Task: estimate the LAK result for an isolated sheet of SnSSe (remark: doubtful).
Answer: electron affinity (EA) 4.87 eV

Q: What does PBEsol give for Ge substituting for In in In2AlSb3 (I-4m2) (10% Ge)?
A: The calculated ε(lowest unoccupied) − ε(highest occupied) is 0.000 eV.

Q: What does HSE06@PBE give for the (100) face of ordered GeS0.75Se1.25 (C2) (15.3 Å film)?
A: The calculated lowest direct band-gap energy E_dir is 2.266 eV.

Q: What does SevenNet-l3i5+D3(BJ) (machine-learned potential) give for Ga6TeSe5 (Cm)?
A: The bulk modulus is 28 GPa.

Q: What does PBE give for ordered InP0.5Sb0.5 (Pmn2_1)?
A: The mean atomic volume is 31.1 Å^3/atom.

Task: estimate the PET-MAD-S 1.6 (machine-learned potential) result for In3BN4 (P-43m).
Answer: ΔE_f -0.10 eV per atom

Q: What does PBEsol give for the (010) face of In2GaP2As (Imm2) (6.1 Å film)?
A: The surface energy per unit area is 0.76 J/m^2.

Q: What does PBE give for carbon substituting for nitrogen (site 4 of 6) in ZnAl6SnN8 (Pm) (1 in 16)?
A: The unit-cell edge length a is 5.204 Å, the b-axis lattice constant is 6.385 Å, the c lattice constant is 5.540 Å, the mean dopant-site bond length (CN = 4) is 2.006 Å and the ΔV_atom/V_atom is 0.881 %.

Task: estimate the WC result for the (100) face of MgHg2Te3 (I-4m2) (6.9 Å film).
Answer: electron affinity (EA) 4.00 eV

Q: What does rev-vdW-DF2 give for PbCl2-type stannous chloride?
A: The unit-cell edge length a is 7.713 Å, the b-axis lattice constant is 4.385 Å and the c lattice constant is 9.198 Å.
When it is measured, a = 7.793, b = 4.43, c = 9.207 Å (diffraction, on the paper's own axes).

Task: estimate the PBEsol result for the (010) face of TiWAl4 (Amm2) (3.8 Å film).
Answer: work function Φ 4.36 eV

Task: estimate the r²SCAN result for the (11-20) face of InGa2As2Sb (P3m1) (4.3 Å film).
Answer: mean distance to the closest neighbouring atom 2.479 Å, film thickness (nucleus to nucleus) 3.266 Å and shortest interatomic distance 2.393 Å

Q: What does PBE give for bismuth substituting for germanium in ordered Si0.5Ge0.25Sn0.25 (R3m) (1 in 7)?
A: The ΔE_sub is 1.29 eV.

Q: What does PBEsol give for the (100) face of WTiO4 (I-4m2) (5.9 Å film)?
A: The calculated VBM–CBM gap is 0.00 eV.

Task: estimate the PBEsol result for the (110) face of B2 MnV (12.1 Å film) (remark: doubtful).
Answer: average DOS within approximately ±0.2 eV of the Fermi level 0.813 states/eV per atom

Q: What does PBE give for the (10-10) face of osmium (P6_3/mmc) (11.9 Å film)?
A: The mean distance to the closest neighbouring atom is 2.666 Å, the film thickness (nucleus to nucleus) is 10.09 Å and the shortest interatomic distance is 2.647 Å.